DFT results

r2SCAN+SOC run on WCuAl4 (space group Cmme), (110) surface, 9.0 Å film (remark: doubtful: it includes the strain energy of another functional's geometry) finished: surface energy = 1.46 J m-2
PBEsol run on Pb₂GaVO₆ (space group P4/mmm) finished: D(E) averaged from about 0.4 eV below to about 0.4 eV above E_F = 0.071 states/eV per atom
PBEsol run on Cs₄HfZrI₁₂ (space group R3̄m), V_I[0] center (next to 1 Zr), supercell of 36 atoms finished: maximum site-projected spin moment = 0.386 μ_B
HSE06@PBE run on (100)-oriented NaZnAs surface (space group P4/nmm), slab thickness = 10.3 Å finished: calculated VBM–CBM gap = 0.82 eV
PBEsol run on (110)-oriented WMo₂ surface (space group I4/mmm), slab thickness = 8.9 Å finished: surface energy = 3.28 J m-2
PBE run on Rh (metallic rhodium), thin (110)-oriented layer, approximately 13 Å thick, with Ni on the outermost Rh sites (remark: doubtful) finished: E_vac − E_F = 4.70 eV
PBE+D3(BJ) run on InSbSe₃ (space group R3m) finished: average electron effective mass = 0.20 m_0
LDA run on BaSrCuO3 (space group Imm2), (010) surface, 6.0 Å film finished: surface energy = 1.11 J m-2
PBEsol run on Pb₂SnTiO₆ (space group P4mm), Ta_Sn center, 1/4 substitution finished: substitution energy E_sub = -3.39 eV
SevenNet-0 (machine-learned potential) run on AlInO₃ (space group R3c) finished: ΔE_f = -2.25 eV/atom
PBEsol run on (010)-oriented NbMo₂ surface (space group Fmmm), slab thickness = 11.3 Å finished: mean nearest-neighbor separation = 2.690 angstrom, slab thickness between the outermost nuclei = 9.049 angstrom, shortest interatomic distance = 2.651 angstrom
PBE+D3(BJ) run on Ga₄Te₃S (space group P3m1), V_Ga[0] center (site 1 of 4), -2% biaxial (0001) strain, 32-atom supercell, elemental reference states finished: E_f = 1.66 eV
HSE06 run on InAl4P5 (space group Cm), neutral Al interstitial, 30-atom cell finished: calculated energy gap between occupied and unoccupied states = 0.000 eV
rev-vdW-DF2 run on alpha-GeSe (space group Pnma) finished: a-axis lattice constant = 11.07 angstrom, b-axis length = 3.898 angstrom, c lattice constant = 4.373 angstrom, mass density = 5.336 g/cm3, mean nearest-neighbor separation = 2.585 angstrom, mean interlayer distance = 5.534 angstrom; vs experiment: a = 10.818, b = 3.833, c = 4.388 Å (powder XRD, on the paper's own axes), density = 5.52 g/cm³ (orthorhombic)
PBEsol run on WGeSi (space group I4mm), neutral W-on-Ge antisite, 27-atom cell, from the pure elements finished: E_f = 2.87 eV
PBEsol run on LaYSc2O6 (space group Cm), (010) surface, 5.2 Å film finished: surface energy = 1.31 J m-2
r2SCAN+D3(BJ)-ATM run on TiMo2TaS8 (space group Pmm2) finished: D(E) averaged from about 0.4 eV below to about 0.4 eV above E_F = 0.445 states/eV per atom
HSE06@PBE run on (110)-oriented anatase-type zirconium oxide surface, slab thickness = 7.1 Å finished: CBM depth below vacuum = 1.90 eV; vs experiment: ZrO2 (phase not stated): electron affinity = 2.5 eV
WC run on TiO₂ (titania), thin (110)-oriented layer, approximately 13 Å thick, with Se on the outermost O sites finished: E_vac − E_F = 5.44 eV
rev-vdW-DF2 run on Ta₂AsP, thin (010)-oriented layer, approximately 8 Å in thickness, {100}-oriented in the parent tetragonal frame, bismuth in place of the outermost arsenic finished: calculated VBM–CBM gap = 0.00 eV
LDA run on (112̄0)-oriented Zn₅S₂Te₃ surface (space group R3m), slab thickness = 4.1 Å finished: CBM depth below vacuum = 3.06 eV
optB88-vdW run on Si₄C (space group Cm), V_Si[0] center (site 8 of 8), 30-atom supercell, Si-rich conditions (remark: doubtful: it includes the strain energy of another functional's geometry) finished: E_f = 0.33 eV
r²SCAN run on ZrTi4N5 (space group Immm), (001) surface, 22.9 Å film (remark: doubtful: it includes the strain energy of another functional's geometry) finished: surface energy = 2.85 J m-2
HSE06 run on Sb₂Se₃ (antimony(III) selenide), ultrathin sheet finished: calculated VBM–CBM gap = 0.96 eV